Computed values

At the r2SCAN+rVV10 level, C₁₂H₆N₄O₂Zn (space group Pc) (remark: without LO-TO splitting) shows a highest zone-center phonon frequency of 3192 cm-1.
According to r2SCAN+rVV10, AcBrClF (space group R3m) (at 300 K) has a frequency below which heat is carried in 100 nm grains (50%) of 50 cm-1 and a frequency below which heat is carried in 100 nm grains (90%) of 104 cm-1.
At the HSE06 with spin–orbit coupling level, valence-band holes in Cd1 In1 P1 S1 (space group R3m) shows a highest power factor over relaxation time (300 K) of 8.5 ×10¹⁰ W/(m K² s), a highest power factor over relaxation time (600 K) of 25 ×10¹⁰ W/(m K² s) and a highest power factor over relaxation time (900 K) of 47 ×10¹⁰ W/(m K² s).
At the DFT-r2SCAN level, L21 LaCu₂In shows a mean linear thermal expansion at 300 K of 22.0 ppm/K, a fully quasi harmonic thermal expansion at 300 K of 29.0 ppm/K, an electrons part of thermal expansion of 0.1 ppm/K, a mean Gruneisen parameter at 300 K of 2.55, a thermal pressure at 300 K of 5.2 MPa/K and a zero point swelling of 0.40 % of volume.
According to DFT-r2SCAN, divanadium phosphide (V₂P) (space group Pnma) has a highest phonon energy of 63 meV.
According to DFT-r2SCAN, sanbornite (barium disilicate) (at 300 K) has a median free path (heat carriers) of 4.1 nm, a median speed (heat carriers) of 2.4 km/s and a median lifetime (heat carriers) of 2.3 ps.
According to DFT-r2SCAN, Ca3 N3 Ta1 (space group Cmcm) (at 300 K) has a lattice thermal conductivity (a) of 5.0 W/(m K), a lattice thermal conductivity (b) of 5.8 W/(m K) and a lattice thermal conductivity (c) of 6.7 W/(m K).
At the DFT-r2SCAN level, 6H-rubidium zinc fluoride shows a formation energy of -2.81 eV/atom.
Experiment gives BiNbO4 (Pnna) a highest zone-centre phonon of 894 cm⁻¹ (powder, Raman scattering at room temperature). At the DFT-r2SCAN level, BiNbO4 (space group Cmc21) (remark: has imaginary modes; without LO-TO splitting) shows a highest zone-center phonon frequency of 876 cm-1.
At the HSE06 with spin–orbit coupling level, electron carriers in Ge2 Pt1 Se2 Te2 (space group C2/m) shows a highest power factor over relaxation time (300 K) of 11 ×10¹⁰ W/(m K² s), a highest power factor over relaxation time (600 K) of 36 ×10¹⁰ W/(m K² s) and a highest power factor over relaxation time (900 K) of 59 ×10¹⁰ W/(m K² s).
According to DFT-r2SCAN, strontium lutetium oxide (SrLu₂O₄) (space group Pnma) has a rms displacement at 298 K (Sr, a) of 0.076 Å, a rms displacement at 298 K (Sr, b) of 0.073 Å, a rms displacement at 298 K (Sr, c) of 0.078 Å, a rms displacement at 298 K (Lu, a) of 0.065 Å, a rms displacement at 298 K (Lu, b) of 0.058 Å and a rms displacement at 298 K (Lu, c) of 0.062 Å.
According to DFT-r2SCAN, L21 ScPd₂In has a phonon energy below which half of the resistivity at 77 K lies of 8.3 meV.
According to r2SCAN+rVV10, AgGaTe2 (space group R3m) (at 300 K) has a median free path (heat carriers) of 12 nm, a median speed (heat carriers) of 1.4 km/s and a median lifetime (heat carriers) of 7.8 ps.
At the r2SCAN+U level, F6 Mo1 W1 (space group R-3) shows a vibrational free energy (50 K) of 51 meV/atom, a vibrational free energy (100 K) of 49 meV/atom, a vibrational free energy (200 K) of 35 meV/atom, a vibrational free energy (298 K) of 13 meV/atom, a vibrational free energy (600 K) of -93 meV/atom and a vibrational free energy (1000 K) of -291 meV/atom.
According to r2SCAN with spin–orbit coupling, electron carriers in Cs1 Cu1 Se3 Zr1 (space group Cmcm) (remark: The undoped crystal's own electrons and holes change the coefficient by 10 μV/K or more up to 10¹⁹ per cm³ at 600 K and up to 10²⁰ at 900 K, and the second set's often at heavier doping and lower temperature too. Those values hang on the gap, and on giving electrons and holes the same relaxation time. r2SCAN usually makes a gap too narrow. HSE06 gives these bands a gap of 0.95 eV) has a Seebeck coefficient at 300 K (doping 1e+18 per cm³) of -615 μV/K, a Seebeck coefficient at 300 K (doping 1e+19 per cm³) of -418 μV/K, a Seebeck coefficient at 300 K (doping 1e+20 per cm³) of -228 μV/K and a Seebeck coefficient at 300 K (doping 1e+21 per cm³) of -51 μV/K.
At the DFT-r2SCAN level, kappa-phase Zr₉Mo₄O₃ (at 600 K) (remark: metallic, and in good metals electrons carry most of the heat; the lattice part leaves out scattering by electrons, so may be too high) shows a lattice thermal conductivity (a) of 4.4 W/(m K), a lattice thermal conductivity (b) of 4.4 W/(m K) and a lattice thermal conductivity (c) of 5.9 W/(m K).